Simulation summary

According to DFT-PBE, cubic perovskite potassium cadmium trifluoride has an atomic volume of 17.8 Å³/atom. In experiments on KCdF3 (Pnma), the volume is 16.13 Å³/atom (diffraction).

At the DFT-PBEsol level, CoFe (Cmmm) (-1% biaxial strain in the (001) plane) shows an atomic volume of 10.9 Å³/atom. Experimentally, unstrained CoFe (Pm-3m) has a volume of 11.66 Å³/atom (diffraction).

According to DFT (LDA), C (carbon) (No. 227) has an atomic volume of 5.5 Å³/atom. In experiments on C (Fd-3m), the volume is 5.67 Å³/atom (313 K, diffraction).

At the DFT-PBE level, CsCl-type nickel monoaluminide (biaxially strained by +0.8% in the (110) plane) shows an atomic volume of 12.2 Å³/atom. Experimentally, unstrained NiAl (Pm-3m) has a volume of 11.96 Å³/atom (diffraction).